Computed values

WC predicts that TaRu₅ in #123 has a computed E_gap of 0.00 eV.
Stillinger-Weber (force field) predicts that CdHgZn4Se2Te4 in C2 has a polycrystalline shear wave velocity of 1.884 km/s and a Debye temperature from elastic constants of 206.6 K.
HSE06 predicts that Mn₂CoGe in #216 (+4.5% [110]/[001] shear strain) has a computed E_gap of 0.00 eV.
PBEsol predicts that HfIrAgSn in #119 has a wavenumber of the lowest-lying optical phonon at the Brillouin zone centre (negative if imaginary) of 92.99 cm⁻¹.
OFR2 predicts that YAuSi in #186 has a V/N of 20.2 Å³ per atom. As measured, YAuSi (P63mc) has a volume of 20.03 Å³/atom (diffraction).
PBEsol predicts that ordered LaAs₀.₅Sb₀.₅ in #166 has a DOS within ~0.4 eV of EF of 0.220 states/eV per atom.
MACE-MPA-0 (machine-learned potential) gives Au₂AgSn in #123 a wavenumber of the lowest-lying optical phonon at the Brillouin zone centre (negative if imaginary) of 50.38 cm⁻¹.
TPSS predicts that NiB in I41/amd has a DOS within ~0.2 eV of EF of 0.564 states/eV per atom and an E − E(Cmcm) of 15.52 meV per atom.
HSE06 gives In2GaAlO6 in P-6m2 (+2.4% biaxial strain in the (0001) plane) a computed minimum vertical band gap of 3.653 eV.
PET-MAD-S 1.6 (machine-learned potential) predicts that Ti₈PbGe₃ in #44 (pressurized to 2.5 GPa) (remark: without LO-TO splitting) has a highest-frequency Γ mode without LO–TO splitting of 310 cm⁻¹.
PBEsol gives Zn₄SnGeO₈ in #216 (remark: without LO-TO splitting) a highest-frequency Γ mode without LO–TO splitting of 717 cm⁻¹.
r²SCAN+D3(BJ) predicts that burnt lime ([110] axis strained uniaxially by +0.8%) has a V/N of 13.7 Å³ per atom. As measured, unstrained CaO (Fm-3m) has a volume of 13.97 Å³/atom (293 K, diffraction).
LDA gives Ir3Si in P4/mmm a DOS within ~0.2 eV of EF of 1.155 states/eV per atom and a ⟨vF⟩ of 3.588 10⁵ m/s.
HSE06 predicts that Ti4Zn3 in P6/mmm has a V/N of 15.5 Å³ per atom.
LDA predicts that NbMo₂ in #123 (remark: doubtful) has a DOS within ~0.2 eV of EF of 0.508 states/eV per atom.
HSE06 gives Mg2TiCu in I4/mmm (on the lattice of Mg2ZrCu) a computed E_gap of 0.00 eV.